Q: What does GGA-PBEsol give for BrHINa (space group Pm, no. 6)?
A: The ΔE_f is -0.9 eV atom⁻¹.

Task: estimate the MACE-MPA-0+D3(BJ) (machine-learned potential) result for GaIn3S4 (space group R3m, no. 160) (remark: without LO-TO splitting).
Answer: maximum zone-center phonon frequency (no LO-TO splitting) 311 1/cm

Q: What does LDA give for Cu3Ge2Sc3Si (space group P-62m, no. 189)?
A: The volume per atom is 15 Å³ per atom.

Q: What does BEEF-vdW give for Al2PtSr (space group R-3m, no. 166)?
A: The volume per atom is 23 Å³ per atom.

Task: estimate the LDA result for Al2F6Pd (space group Fm-3m, no. 225) (remark: without LO-TO splitting).
Answer: maximum zone-center phonon frequency (no LO-TO splitting) 555 1/cm

Task: estimate the SOGGA result for CMo2NRuW (space group C2, no. 5).
Answer: volume per atom 12 Å³ per atom

As measured, unstrained PtMn (P4/mmm) has an ordered moment of 4.3 μB (for Mn, atomically ordered).
Task: estimate the GGA-PBEsol result for PtMn (space group P4/mmm) (+2.25% biaxial strain in the (110) plane).
Answer: density of states within about 0.4 eV of the Fermi energy 0.625 states/eV per atom, max. Γ phonon freq. (computed cell) 220.3 1/cm, largest local magnetic moment (spin contribution) 3.551 μB, E_strained − E_unstrained 12.35 meV per atom and ⟨σ_∥⟩ (tension positive) 6.109 GPa

Task: estimate the GGA-PBEsol result for Nd2Ru2GeSi (space group P4mm) (at 4 GPa).
Answer: net magnetization 1.2 μB per atom

Task: estimate the SevenNet-l3i5 (machine-learned potential) result for Sc2CrN3 (space group I4/mmm) (remark: not the ground state).
Answer: C44 97.64 GPa, ν (Hill average) 0.224, longitudinal sound velocity v_l (polycrystalline) 7.849 km s⁻¹, polycrystalline transverse sound velocity 4.679 km s⁻¹ and Debye temperature Θ_D from the average sound velocity 700.4 K

Task: estimate the GGA-PBEsol result for Ag2CdGeSe2Te2 (space group C2, no. 5) (+1.5% biaxial (100) strain at constant perpendicular cell length).
Answer: lowest q = 0 optical phonon frequency ν_opt (minus sign if imaginary) 31.47 1/cm

In experiments on TaAl (phase not stated), the band gap is 0 eV (metallic, no gap).
Task: estimate the HSEsol result for TaAl (space group P21/m).
Answer: theoretical band-gap energy 0.0 eV

Q: What does r2SCAN+rVV10+SOC give for Mo2PdSe3Te3 (space group R3, no. 146)?
A: The net magnetization is 0.0 μB per atom.

Q: What does HSE12s give for Mg2ZrGeN4 (space group Pmn21)?
A: The theoretical smallest valence-to-conduction band gap at the same k-point is 4.356 eV.

Task: estimate the HISS+SOC result for YLuRu4Ge2Si2 (space group Amm2).
Answer: density of states within about 0.4 eV of the Fermi energy 0.312 states/eV per atom and mixing enthalpy with respect to I4mm YRu2GeSi and I4mm LuRu2GeSi 0.791 meV per atom

Q: What does LDA (VWN) give for Co4NbNi (space group F-43m, no. 216) (cell parameters taken from NbIrCo4)?
A: The density of states within about 0.2 eV of the Fermi energy is 1.838 states/eV per atom, the DOS spin polarization near E_F is -67.48 % and the largest local magnetic moment (spin contribution) is 1.115 μB.

Task: estimate the HSE result for Al2PSb (space group P3m1, no. 156) (+3% axial strain in the [11-20] direction).
Answer: theoretical smallest valence-to-conduction band gap at the same k-point 0.696 eV

Task: estimate the rev-vdW-DF2 result for La2Rh4CoNiB2 (space group I4/mmm) (remark: doubtful: it includes the strain energy of another functional's geometry).
Answer: ΔE_f -0.6 eV atom⁻¹

Q: What does HSE give for MoV2W (space group Fm-3m, no. 225) (external pressure of 3 GPa)?
A: The lowest q = 0 optical phonon frequency ν_opt (minus sign if imaginary) is 189.0 1/cm.

Task: estimate the GGA-PBEsol result for Ag4Mg3Sc (space group P4/mmm, no. 123).
Answer: bulk modulus B_0 76 GPa

Q: What does r²SCAN give for GeO9Si3Sn (space group C2, no. 5)?
A: The max. Γ phonon freq. (computed cell) is 1107 1/cm and the mixing enthalpy with respect to C2 SnGe4O9 and C2 SnSi4O9 is -27.09 meV per atom.

Task: estimate the RPA@r2SCAN result for HfN4NbW2 (space group P3m1, no. 156).
Answer: ΔE_f -0.7 eV atom⁻¹

Q: What does GFN1-xTB (tight binding) give for InGaP2 (space group P3m1) (-0.75% uniaxial strain along [1-100])?
A: The E_strained − E_unstrained is 0.393 meV per atom and the stress along the uniaxial loading direction (positive for tension) is -0.671 GPa.

Task: estimate the HSE result for Cd3Hg2MgS6 (space group P3m1, no. 156).
Answer: density ρ 5.246 g/cc, average nearest-neighbour interatomic distance 2.527 Å, lattice constant a 4.155 Å, lattice parameter c 20.22 Å and ⟨d⟩ from the S site to its 4 NNs 2.539 Å

Q: What does HSE12+SOC give for Ag2AlInTe4 (space group I-4, no. 82)?
A: The theoretical band-gap energy is 1.5 eV.

Task: estimate the MS2 result for Al2As3B (space group P3m1, no. 156) (-0.5% axial strain in the [0001] direction).
Answer: E_strained − E_unstrained 0.253 meV per atom and stress along the uniaxial loading direction (positive for tension) -0.945 GPa

Q: What does r²SCAN give for L11 PtPd (space group R-3m)?
A: The C13 is 176.1 GPa, the C33 is 326.8 GPa, the C44 is 42.83 GPa, the ν (Hill average) is 0.384, the longitudinal sound velocity v_l (polycrystalline) is 4.322 km s⁻¹ and the polycrystalline transverse sound velocity is 1.876 km s⁻¹.

Q: What does HSE06+BSE give for CaCl4K2 (space group C2/m, no. 12)?
A: The binding energy of the lowest zero-momentum exciton is 1.079 eV, the spectral position of the lowest-energy bright exciton is 5.430 eV and the index of refraction at 589 nm (excitons included) is 1.755.

Measurements on GaN (P63mc) find a Poisson's ratio of 0.18 (single crystal, 298 K), a longitudinal speed of sound of 7.799 km/s (single crystal, average of measured single-crystal elastic constants), a transverse speed of sound of 4.44 km/s (from the single-crystal elastic constants) and a Debye temperature of 600 K (298 K).
Task: estimate the PET-OMAD-S (machine-learned potential) result for GaN (space group Cmc2_1, no. 36).
Answer: C44 87.41 GPa, max. Γ phonon freq. (computed cell) 673.5 1/cm, ν (Hill average) 0.263, longitudinal sound velocity v_l (polycrystalline) 7.224 km s⁻¹, polycrystalline transverse sound velocity 4.095 km s⁻¹ and Debye temperature Θ_D from the average sound velocity 602.6 K

Q: What does GGA-PBEsol give for AgAlZr6 (space group P4/mmm, no. 123)?
A: The lowest q = 0 optical phonon frequency ν_opt (minus sign if imaginary) is 94.05 1/cm, the ab-plane electron-phonon resistivity at 300 K is 59.08 uOhm cm, the e-ph resistivity at 300 K (I ∥ c) is 76.29 uOhm cm, the λ_e-ph is 0.632 and the electron mean free path at 300 K is 2.613 nm.

Q: What does LDA (VWN) give for ilmenite-type O3SiZn?
A: The theoretical band-gap energy is 3.9 eV.

Task: estimate the r²SCAN result for CsInS2 (space group I4/mcm, no. 140).
Answer: hole effective mass (harmonic mean over directions) 0.823 m_0

Q: What does GGA-PBEsol give for Pt7Ni2 (space group P-31m) (at 5 GPa) (remark: doubtful)?
A: The DOS spin polarization near E_F is -38.53 %.